First-principles data

| compound | symmetry | system | functional | remark | V/N [Å^3/atom] | experiment |
|---|---|---|---|---|---|---|
| AlAu6 | R-3, #148 | 15 GPa | EAM (force field) | - | 15.7 | - |
| Mn4TiW | F-43m, #216 | - | MACE-MPA-0 (machine-learned potential) | - | 12.6 | - |
| HfIrIn5 | P4/mmm | - | r²SCAN+rVV10 | - | 21.4 | - |
| BaBi2 | P2_1/m, #11 | - | r²SCAN+SOC | - | 38.5 | - |
| HfSSe2TeW | P3m1, #156 | - | SCAN+rVV10 | - | 23.1 | - |
| FeAg8 | I4/mmm | - | PET-OMat-S (machine-learned potential) | - | 17.3 | - |
| Hg2MgSeTe2 | P3m1 | - | PET-OMat-S (machine-learned potential) | - | 33.6 | - |
| ordered Hg0.2Mg0.8O | I4/mmm, #139 | - | MACE-MPA-0 (machine-learned potential) | - | 11.1 | - |
| anorpiment (arsenious sulfide) | - | - | PBEsol+D3(BJ) | doubtful: it relaxed to a cell whose proportions differ from the given one's by over 8% | 21.3 | volume = 24.42 Å³/atom (diffraction) |
| Hf4Zn2Ga5 | P2/m | - | HISS | - | 17.4 | - |
| AlO2Tl | Ima2, #46 | - | DFT (PBEsol) | - | 14.8 | AlO2Tl (R-3m): volume = 14.90 Å³/atom (diffraction) |
| CSTi2 MAX phase | - | - | PET-MAD-S 1.6 (machine-learned potential) | - | 12.5 | volume = 12.49 Å³/atom (diffraction) |
| F6MnTl | R-3, #148 | - | DFT (PBEsol) | - | 15.0 | - |
| Cu6Si | P4/mmm, #123 | - | PET-OMat-S (machine-learned potential) | - | 12.8 | - |
| In7Te10 | R32, #155 | ε_biax = +0.75% in the (0001) plane | r2SCAN meta-GGA | - | 38.5 | unstrained In7Te10 (R32): volume = 35.52 Å³/atom (diffraction) |
| GaN2Ni4Zn | P-6m2, #187 | - | HSE06 hybrid DFT | - | 10.5 | - |